## CsGaO2 (space group Ima2)
hybrid DFT (HSE06) results
calculated band gap: 4.91 eV

## spinel lithium manganese(III,IV) oxide
DFT (r2SCAN) results
formation enthalpy: -2.12 eV per atom
measured: formation enthalpy = -1381 kJ/mol, or -2.044 eV/atom (298 K)

## BaYCo₄O₇ (Y-114) (space group Cm)
r2SCAN+U results
largest local moment: 2.78 Bohr magnetons
Js: 0.07 T
energy advantage of parallel spin alignment over the best alternative arrangement: -66 meV per magnetic atom
measured: BaYCo4O7 (orthorhombic Pbn2_1, Pna21): ordered moment = 3.29 μB (for Co, 2 K, Co in triangular layers, neutron diffraction)

## mercury sulfide Hg₃S₂ (space group P3₂21)
HSE06+D3 results
magnetization M: 0.00 μB per atom

## Tb₃HO₄ (space group P6̄m2)
DFT (r2SCAN) results
ρ: 8.34 g/cm^3
decomposition energy (negative if stable): 109 meV per atom

## strontium europium rhodium phosphide SrEuRh₄P₄ (space group P4/mmm)
DFT (r2SCAN) results
magnetization M: 0.00 μB per atom

## barium copper antimonide BaCuSb (space group P6₃/mmc)
hybrid DFT (HSE06) results
calculated smallest direct gap: 0.62 eV

## KAuO2 (space group Pmmm)
DFT (r2SCAN) results
calculated smallest direct gap: 1.88 eV